We ran DFT (PBEsol) on Mg5ZnO6 (Cmmm) (at 5 GPa) and found that its theoretical minimum direct band gap is 4.057 eV.
We ran HSE06@PBE on WSeTe (P-6m2, hexagonal) (ε_biax = +1% in the (0001) plane) and found that its theoretical minimum direct band gap is 0.931 eV.
When LiBaTeF (P4/nmm, tetragonal) is calculated with DFT (PBEsol), the theoretical minimum direct band gap is 2.531 eV.
We ran RPBE on TiSiC2 (P3m1, trigonal) and found that its theoretical minimum direct band gap is 0.869 eV.
We ran HSE06@PBE on defect chalcopyrite Al2CdS4 (under 2 GPa) and found that its theoretical minimum direct band gap is 4.131 eV. In experiments on Al2CdS4 (I-4) at ambient pressure, the band gap is 3.82 eV (single crystal, 295 K, transmittance and reflectance).
When MgCaTe2 (P3m1, trigonal) (ε_biax = +1.2% in the (0001) plane) is calculated with DFT (PBEsol), the theoretical minimum direct band gap is 2.165 eV.
We ran DFT (PBEsol) on Zn3PbS4 (P3m1, trigonal) (with the lattice vectors of CdZn3S4) and found that its theoretical minimum direct band gap is 1.431 eV.
When chalcopyrite GaAgSe2 (ε_biax = -3.6% in the (001) plane) is calculated with HSE06@PBE, the theoretical minimum direct band gap is 1.335 eV. As measured, unstrained GaAgSe2 (I-42d) has a band gap of 1.83 eV.
When corundum-type In2O3 is calculated with DFT (PBE), the theoretical minimum direct band gap is 1.309 eV. When In2O3 (cubic, Ia-3) is measured, the band gap is 2.8 eV (direct).
When WMoSe2Te2 (P3m1) (-0.5% biaxial strain in the (0001) plane) is calculated with r2SCAN+rVV10, the theoretical minimum direct band gap is 1.348 eV.
When cubic BaTiO3 (Pm-3m) (-3.6% uniaxial strain along [111]) is calculated with GLLB-SC, the theoretical minimum direct band gap is 3.458 eV. Experimentally, unstrained BaTiO3 (Pm-3m) has a band gap of 3.41 eV (thermal gap from high-temperature equilibrium conductivity (above 600 C), conductivity minimum vs PO2).
When ordered WS0.5Te1.5 (P3m1, trigonal) is calculated with PBE0, the theoretical minimum direct band gap is 1.638 eV.